Computed values

face-centered cubic aluminum was studied in PET-MAD-S 1.6 (machine-learned potential), where its volume equals 15.9 Å³/atom. As measured, it has a volume of 16.60 Å³/atom (diffraction). FeCaOSe (No. 4) was studied in DFT-PBEsol (remark: doubtful), where its hole effective mass (harmonic mean over directions) equals 3.566 m_e. Lu2BiSbO6 (R3) (+1% biaxial strain in the (0001) plane) was studied in DFT-PBEsol (remark: without LO-TO splitting), where its maximum zone-center phonon frequency (no LO-TO splitting) equals 643 1/cm. Within DFT-PBEsol, YAg2RbCl6 (No. 148) is found to have a lowest Γ-point phonon frequency excluding acoustic modes (imaginary reported as negative) of 30.73 1/cm, an average electronic part of the relative permittivity of 2.958, a mean long-wavelength refractive index of 1.720 and an extraordinary minus ordinary refractive index of -0.201. Pb3CdS3Se (No. 160) was studied in DFT-PBEsol, where its electron effective mass equals 0.58 m_e. SnMg2Ca2Ge (No. 74) was studied in optB86b-vdW (remark: doubtful: it includes the strain energy of another functional's geometry), where its heat of formation equals -0.58 eV per atom. ZnAl2Se4 (P-42m) (+0.75% uniaxial strain along [110]) was studied in DFT-r2SCAN, where its mean lateral strain ε_lat equals -0.170 %. WVNbTi (No. 216) (external pressure of 1.5 GPa) was studied in DFT-r2SCAN (remark: without LO-TO splitting), where its maximum zone-center phonon frequency (no LO-TO splitting) equals 240 1/cm. Ta2Pt2In (I4/mmm) was studied in DFT-r2SCAN, where its c-axis resistivity scaling figure of merit (ρ0λ) equals 31.90 10⁻¹⁶ Ω m². Ga2Zn2LaBa (No. 164) was studied in HSE03, where its computed band gap equals 0.00 eV. GaB4As3PSb (P1) (-2.4% uniaxial strain along [100], other dimensions held) was studied in DFT-HSE06, where its computed lowest direct bandgap equals 2.568 eV. PbMgPAs (No. 24) was studied in TASK, where its electron effective mass equals 0.13 m_e. Within DFT-PBEsol, BeHgS2 (No. 8) is found to have a bulk modulus B of 75 GPa. LuCsO2 (No. 194) was studied in PBEsol0, where its computed band gap equals 4.66 eV. Sc2Zn2MgO6 (No. 160) was studied in DFT-PBEsol (remark: without LO-TO splitting), where its maximum zone-center phonon frequency (no LO-TO splitting) equals 687 1/cm. Lu2LiO3H (No. 71) was studied in PBEsol+U, where its electron effective mass equals 0.40 m_e. Within DFT-HSE06, GeSi3C4 (No. 115) is found to have a computed band gap of 2.26 eV. Within r²SCAN+rVV10+SOC, Hf5BN4 (No. 87) (external pressure of 6 GPa) is found to have a volume of 11.7 Å³/atom. Within SG4, Ag2Y3Lu (No. 123) is found to have a volume of 25.4 Å³/atom. Within r²SCAN-L, Ga3PtMg3Ge2 (No. 189) is found to have a density of states N(E) averaged over approximately EF ± 0.2 eV of 0.170 states/eV per atom. ScPdAg (Cmcm) (+4.5% shear strain between [010] and [100]) was studied in DFT-r2SCAN, where its average nearest-neighbor distance equals 2.779 Å, its shortest Ag nearest-neighbour distance equals 2.794 Å and its largest Ag–ligand distance in the first coordination shell equals 3.503 Å. HfLu2MgO6 (No. 146) was studied in mBEEF, where its volume equals 12.4 Å³/atom. Within GFN1-xTB (tight binding), In4GaP4Bi (Imm2) is found to have a volume of 28.0 Å³/atom. BiFeB2O6 (R-3) (on the lattice of YFeB2O6) was studied in PET-OMat-S (machine-learned potential) (remark: without LO-TO splitting), where its maximum zone-center phonon frequency (no LO-TO splitting) equals 1236 1/cm. CdAg2GeSeTe3 (No. 8) was studied in DFT-PBEsol, where its volume equals 29.7 Å³/atom. Within optB88-vdW, ruthenium monosilicide (No. 14) is found to have a density of states N(E) averaged over approximately EF ± 0.2 eV of 0.578 states/eV per atom. Within M11, Al3GaAs2PSb (No. 6) (+1% (001) biaxial strain, out-of-plane dimension fixed) is found to have a computed band gap of 4.93 eV. Al2Ru2LaB (No. 123) was studied in DFT-PBEsol, where its heat of formation equals -0.61 eV per atom. Within DFT-r2SCAN, monocalcium aluminate (No. 11) (-0.8% equibiaxial strain in (001)) is found to have a volume of 10.2 Å³/atom. Measurements on unstrained CaAl2O4 (P21/c) find a volume of 12.73 Å³/atom (diffraction). ScZn4Al (F-43m) was studied in SevenNet-0 (machine-learned potential) (remark: without LO-TO splitting), where its maximum zone-center phonon frequency (no LO-TO splitting) equals 301 1/cm. W3Mo (Pm-3n) was studied in DFT (LDA) (remark: doubtful), where its density of states N(E) averaged over approximately EF ± 0.2 eV equals 0.448 states/eV per atom. HfNaKF6 (No. 149) was studied in DFT-PBEsol, where its static εr equals 5.2.